Benchmark for Heusler Co2MnSi (Fm-3m)

### Band gap
| source | value | notes |
|---|---|---|
| experiment | 0 eV | full-Heusler, metallic, no gap |
| PBEsol+DMFT | 0.00 eV | calculated |
| AM05 | 0.00 eV | calculated |
| MS-PBEl | 0.00 eV | calculated |
| vdW-DF-cx | 0.00 eV | calculated |
| PBE | 0.00 eV | calculated |
| PBEsol | 0.00 eV | calculated |
| r²SCAN | 0.00 eV | calculated |
| HSE06 | 0.00 eV | calculated |
| revPBE | 0.00 eV | calculated |
| PW91 | 0.00 eV | calculated |
| LAK | 0.00 eV | calculated |
| SCAN | 0.00 eV | calculated |
| PBE+D2 | 0.00 eV | calculated |
| M06-SX | 0.00 eV | calculated |

### Formation energy
| source | value | notes |
|---|---|---|
| experiment | -169.6 kJ/mol, or -0.4394 eV/atom | formation enthalpy, powder, 298 K, high-temperature direct synthesis calorimetry |
| experiment | -169 kJ/mol, or -0.439 eV per atom | formation enthalpy, at 298 K, by direct synthesis calorimetry |
| SevenNet-0 (machine-learned potential) | -0.454 eV/atom | calculated |
| HSE06 | -0.337 eV/atom | calculated |
| PBE | -0.432 eV/atom | calculated |
| PBEsol | -0.486 eV/atom | calculated |
| r2SCAN0 | -0.308 eV/atom | calculated |
| r2SCAN+D3 | -0.532 eV/atom | calculated |
| PBE0 | -0.353 eV/atom | calculated |
| AM05 | -0.488 eV/atom | calculated |
| LDA | -0.426 eV/atom | calculated |
| optB88-vdW | -0.376 eV/atom | calculated |
| SevenNet-l3i5 (machine-learned potential) | -0.458 eV/atom | calculated |
| r²SCAN | -0.49 eV/atom | calculated |
| MS2 | -0.474 eV/atom | calculated |
| vdW-DF-cx | -0.452 eV/atom | calculated |

### Lattice constant a
| source | value | notes |
|---|---|---|
| experiment | 5.645 Å | Heusler |
| PBE | 5.628 Å | calculated |
| LDA | 5.513 Å | calculated |
| rev-vdW-DF2 | 5.6 Å | calculated |
| r2SCANh | 5.577 Å | calculated |
| PBE0 | 5.594 Å | calculated |
| r2SCAN0 | 5.757 Å | calculated |
| r²SCAN | 5.584 Å | calculated |
| r2SCAN+D4 | 5.569 Å | calculated |
| HSE06+D3 | 5.529 Å | calculated |
| PBEsol | 5.56 Å | calculated |
| vdW-DF-cx | 5.576 Å | calculated |
| MS2 | 5.58 Å | calculated |
| r2SCAN+rVV10 | 5.571 Å | calculated |
| HSE06 | 5.601 Å | calculated |

### Debye temperature
| source | value | notes |
|---|---|---|
| experiment | 520 K | calorimetric, low-temperature specific heat |
| LDA | 588.7 K | calculated |
| r²SCAN | 613 K | calculated |
| PET-OMat-S (machine-learned potential) | 534.6 K | calculated |
| MACE-MPA-0 (machine-learned potential) | 554.2 K | calculated |
| SevenNet-0 (machine-learned potential) | 363.2 K | calculated |
| PBE | 568.5 K | calculated |
| PBEsol | 592.2 K | calculated |

### Lattice thermal conductivity at 300 K
| source | value | notes |
|---|---|---|
| experiment | 79 W/(m K) | thermal conductivity, 300 K, total |
| r²SCAN | 32 W/(m K) | calculated |